DFT results

Crystal, Space group, System, Method, Remark, Result, experiment
Mo-Ni compound MoNi, P4/mmm, -, MS-B86bl, -, ΔE_f 0.0 eV atom⁻¹, -
W-Co compound WCo, Pmma, "(001) biaxial strain, ε = +1.5%", PET-MAD-S 1.6 (machine-learned potential), -, strain-induced change in total energy 9.017 meV/atom; mean in-plane stress (negative in compression) 7.328 GPa, -
In2Ga3P4Sb, R3m, -, r2SCAN meta-GGA, -, cell volume per atom 24 Å^3/atom, -
Sc3RhGa2, P4/mmm, -, HSE06 hybrid DFT, -, theoretical VBM–CBM gap 0.0 eV, -
Ge3H12GaN, R3m, -, rVV10, -, hole conductivity effective mass (directional harmonic mean) 1.570 m0; elastic modulus C11 15.20 GPa; elastic modulus C12 9.09 GPa; elastic modulus C13 7.13 GPa; elastic modulus C33 21.38 GPa, -
Ti2Zn2NiCuAl2, P-4m2, -, HSE06 hybrid DFT, -, ΔE_f -0.3 eV atom⁻¹, -
Mg-Zn-In compound Mg2ZnIn, Cmmm, -, DFT-LDA, -, ΔE_f 0.0 eV atom⁻¹, -
La-Pt-Ni-Zn compound La2PtNiZn4, Amm2, -, MS0, doubtful: it includes the strain energy of another functional's geometry, ΔE_f -0.6 eV atom⁻¹, -
Hf-W compound HfW3, P4/mmm, at the lattice parameters of HfNb3, HSE06 hybrid DFT, -, theoretical VBM–CBM gap 0.0 eV, -
Ag2TeF6, R-3, -, rVV10, -, ΔE_f -1.6 eV atom⁻¹, -
Ag3SeF, R3, -, HSE06 hybrid DFT, -, theoretical E_g (direct) 1.594 eV, -
Ti-Ta-Nb-Cu compound Ti2TaNbCu8, C2/m, -, GAM, -, ΔE_f 0.1 eV atom⁻¹, -
Ba-Cu-In compound BaCu3In, I4mm, at the lattice parameters of BaAg3In, vdW-DF3-opt2, -, electronic DOS in a window of about ±0.2 eV centered on the Fermi energy 0.478 states/eV per atom, -
MgSnPAs, R3m, -, GGA-PBEsol, -, elastic modulus C44 15.16 GPa; isotropic Poisson ratio (VRH) 0.323; longitudinal acoustic velocity (polycrystalline average) 4.426 km s⁻¹; v_t (polycrystal) 2.265 km s⁻¹; Debye temperature from elastic wave velocities 254.3 K, -
manganese cobalt boride (MnCoB), Ima2, -, r2SCAN meta-GGA, -, cell volume per atom 9 Å^3/atom, -
ScFBrI, R3m, -, HSE06+D3(BJ), -, theoretical VBM–CBM gap 2.6 eV, -
Mg2Bi2O7, C2/m, -, r2SCAN meta-GGA, -, theoretical density 5.921 g/cm3; average distance from each atom to its closest neighbor 2.010 angstrom; lattice constant a 6.804 angstrom; cell parameter along the b axis 9.139 angstrom; cell length c 5.334 angstrom; interaxial angle β in the conventional cell 101.9 degrees, -
Ti-Ag compound TiAg3, P63/mmc, "(0001) biaxial strain, ε = +2%", GGA-PBEsol, -, electronic DOS in a window of about ±0.2 eV centered on the Fermi energy 1.043 states/eV per atom; spin polarization near the Fermi level 21.86 %; highest spin magnetic moment among all atomic sites 0.683 Bohr magnetons; strain-induced change in total energy 8.001 meV/atom; mean in-plane stress (negative in compression) 3.724 GPa, -
Ti-In compound Ti4In3, P6/mmm, -, PET-MAD-S 1.6 (machine-learned potential), -, polycrystalline shear modulus in the Voigt-Reuss-Hill approximation 81.53 GPa; Young's modulus (Voigt–Reuss–Hill average) 194.9 GPa; elastic modulus C11 213.4 GPa; elastic modulus C12 68.32 GPa; elastic modulus C13 47.44 GPa; elastic modulus C33 206.7 GPa, -
sodium oxide (NaO3), P21, pressurized to 5 GPa, HSE06 hybrid DFT, -, theoretical VBM–CBM gap 0.0 eV, -
Ca3BN3, P4/mmm, -, WC, -, ΔE_f -1.2 eV atom⁻¹, -
Ag2Ga2S3Te, C2, "(001) biaxial strain, ε = +3%", r2SCAN meta-GGA, -, lowest zone-centre optic mode frequency (negative when imaginary) 33.90 cm⁻¹, -
Ti-Hf-Zr compound TiHfZr2, P4/mmm, -, HSE06 hybrid DFT, -, ΔE_f 0.1 eV atom⁻¹, -
CaAsN, P21/m, -, r2SCAN meta-GGA, -, ΔE_f -0.8 eV atom⁻¹, -
chalcopyrite CdSnAs2, I-42d, -, GGA-PBEsol, "doubtful: differences from other cells or methods may come from unequal k-meshes, smearings or other settings; without LO-TO splitting", highest Γ-point phonon frequency 223 cm⁻¹, -
Mg2TiGeO6, R3, -, GGA-PBEsol, -, n_e − n_o -0.219, -
tantalum nickel silicide (TaNiSi), F-43m, pressurized to 15 GPa, HSE06 hybrid DFT, without LO-TO splitting, highest Γ-point phonon frequency 351 cm⁻¹, -
barium lead copper oxide (BaPbCu4O6), C2/m, -, r2SCAN meta-GGA, -, ΔE_f -1.1 eV atom⁻¹, -
Ru-Au-Al compound Ru2AuAl3, P4/mmm, -, GGA-PBEsol, -, "elastic modulus C33 330.6 GPa; elastic modulus C44 90.30 GPa; free-carrier plasma energy averaged over all directions 5.181 eV; ħω_p,ab 5.614 eV; ħω_p,c 4.184 eV; ⟨ρλ⟩ (orientational average) 14.98 10⁻¹⁶ Ω m²", -
nickel gallium arsenide (Ni5GaAs), P4/mmm, -, HSE06 hybrid DFT, -, electronic DOS in a window of about ±0.2 eV centered on the Fermi energy 0.106 states/eV per atom, -
gallium telluride (Ga2Te5), Cmc21, -, DD-RSH-CAM, -, theoretical E_g (direct) 1.285 eV, "Ga2Te5 (I4/m): smallest direct gap 1.36 eV (film, optical absorption corrected for scattering)"
2-MnP4, -, "(010) biaxial strain, ε = +1%", MACE-MPA-0+D3(BJ) (machine-learned potential), without LO-TO splitting, highest Γ-point phonon frequency 475 cm⁻¹, -